Nd3AlC (Pm-3m), (110) surface by r²SCAN => γ_surf 1.01 J/m^2
VCo (Pm-3m) by the RPA on formation and cohesion (on r²SCAN's orbitals) (remark: from ferromagnetic hcp Co) => RPA formation energy -0.06 eV atom⁻¹
Zr3N2 (R-3c), (11-23) surface by GGA-PBEsol => E_vac − E_F 3.67 eV
intermetallic WMo3 (110) surface (Fm-3m, #225) by r²SCAN => oxygen adsorption energy calculated with the r²SCAN functional -1.97 eV, carbon adsorption energy calculated with the r²SCAN functional 1.07 eV, r²SCAN adsorption energy difference ΔE_C* − ΔE_O* 3.04 eV
Ba3SrTa2O9 (P63/mmc) by HSE => volume per atom 16.6 A^3/atom [measured: volume = 16.34 Å³/atom (diffraction)]
Ga3N20O56V (11-1) surface (C2, #5) by r²SCAN+rVV10 (remark: perhaps lowered by a distortion) => γ_surf 0.19 J/m^2
monoclinic digallium triselenide by G0W0 with spin-orbit coupling => computed bandgap 2.43 eV [measured: band gap = 1.98 eV (β, 300 K, indirect, optical absorption)]
Ba16GeSe32Ti7 (Cm, #8) by HSEsol => formation energy per atom -1.86 eV atom⁻¹